Computed values

cubic PbHfO3 (Pm-3m) by mBJ → calculated E_g 3.51 eV; vs measured: PbHfO3 (perovskite, Pbam): band gap = 3.4 eV (optical measurement)
molybdenum rhenium selenide (MoReSe4), freestanding sheet by WC → calculated E_g 0.00 eV
cubic NaTaO3 (Pm-3m), +1% biaxial strain parallel to (001) by GW (G0W0 from PBE) → calculated E_g 3.50 eV; vs measured: unstrained NaTaO3 (perovskite, Pnma): band gap = 4.0 eV (approximate)
IrPtGe2 (Pmn21), -0.8% biaxial strain in the (001) plane by DFT-r2SCAN → calculated E_g 0.00 eV
gallium aluminum nitride (GaAl3N4) (P-43m), -3% biaxial strain parallel to (001) by HSE06@PBE → calculated E_g 4.51 eV; vs measured: Al0.75Ga0.25N (alloy, wurtzite, P63mc): band gap = 5.25 eV (film, 300 K, deep-UV photoluminescence)
tin sulfide (SnS2) (I-42d), under +1.2% shear between [001] and [110] by PBE0@PBE → calculated E_g 3.25 eV; vs measured: unstrained SnS2 (2H polytype, hexagonal layered, P-3m1): band gap = 2.48 eV (single crystal, 0 K, FTIR optical absorption)
γ-Mg2GeO4, (110)-plane biaxial strain: +2%, cell clamped out of plane by DFT (LDA) → calculated E_g 2.79 eV; vs measured: Mg2GeO4 (spinel, Fd-3m): optical gap = 5.1 eV (film, spectroscopic ellipsometry)
niobium arsenide (NbAs2) (C2/m) by DFT (LDA) → calculated E_g 0.00 eV; vs measured: band gap = 0 eV (a metal, no gap)
cubic perovskite BaTiO3 by HSEsol → calculated E_g 3.15 eV; vs measured: band gap = 3.41 eV (thermal gap from high-temperature equilibrium conductivity (above 600 C), conductivity minimum vs PO2)
cobalt iridium silicide (Co3IrSi4) (R3) by LAK → calculated E_g 0.00 eV
Li2TiSiO5 (P4/nmm), (001)-plane biaxial strain: +1.5%, cell clamped out of plane by HSEsol → calculated E_g 5.05 eV
GeBi2S2Te2 (Imm2) by LAK → calculated E_g 0.00 eV
VNiGeSi (Pmn21) by LAK → calculated E_g 0.00 eV
tetragonal WO3 (P4/nmm) by DFT-r2SCAN → calculated E_g 0.88 eV; vs measured: WO3 (P21/c): band gap = 2.7 eV (n-type)
SrZrO3 (P63/mmc) by AM05 → calculated E_g 3.37 eV
cadmium mercury bromide (CdHg3Br8) (P-42m), -1% biaxial strain parallel to (001) by PBE+D3(BJ) → calculated E_g 1.51 eV
strontium cadmium fluoride (SrCdF4) (P4/mmm) by DFT-HSE06 → calculated E_g 6.24 eV
barium calcium titanium oxide (BaCaTi2O6) (P4/mmm), +4.5% biaxial strain parallel to (110) by DFT-PBEsol → calculated E_g 1.45 eV
Sc3GaO6 (R3) by PBE0 → calculated E_g 6.82 eV
Mo2Se3Te (Imm2) by HSE03 → calculated E_g 1.05 eV; vs measured: Mo2Se3Te (alloy, P63/mmc): optical gap = 1.42 eV (1 layer, photoluminescence peak)
MoAl5 intermetallic (P6322), uniaxial strain ∥ [0001]: +2% by vdW-DF-C09 → calculated E_g 0.00 eV
aluminum telluride (Al7Te10) (R32), -0.5% biaxial strain parallel to (10-10) by GLLB-SC (remark: doubtful: the k-points may have missed a band edge, or a crossing of bands) → calculated E_g 2.80 eV
rhombohedral BiAlO3 by DFT (LDA) → calculated E_g 2.79 eV
FePtNi6 intermetallic (Pmm2) by DFT-r2SCAN → calculated E_g 0.00 eV
tin silicide (SnSi3) (P-4m2), +1.5% biaxial strain parallel to (001) by PBE0 → calculated E_g 1.70 eV
cesium aluminum oxide (CsAlO2) (Fd-3m) by WC → calculated E_g 4.38 eV
RhAl (P-6m2), on the lattice of RhCo by r2SCAN+rVV10 → calculated E_g 0.00 eV
SrAl2HfO6 (R32) by DFT (LDA) → calculated E_g 3.51 eV
SnBi4Te7 (P-3m1), +1.5% biaxial strain in the (0001) plane, other dimensions held by HSE06@PBE (remark: doubtful: the step to a band edge, which was taken from another method's bands, may not hold here) → calculated E_g 0.55 eV
zinc-blende SiGe (F-43m), (110)-plane biaxial strain: +3.6%, cell clamped out of plane by GW (G0W0 from PBEsol) → calculated E_g 0.83 eV; vs measured: Si0.5Ge0.5 (alloy, amorphous): optical gap = 1.45 eV (film, hydrogenated a-Si,Ge:H, about 50 at.% Ge, glow discharge, Tauc plot)
calcium mercury lead selenide (CaHgPbSe3) (P-6) by DFT-PBEsol → calculated E_g 0.26 eV
BaGa2 intermetallic (P6/mmm), in the CaGa2 lattice by DFT-PBE → calculated E_g 0.00 eV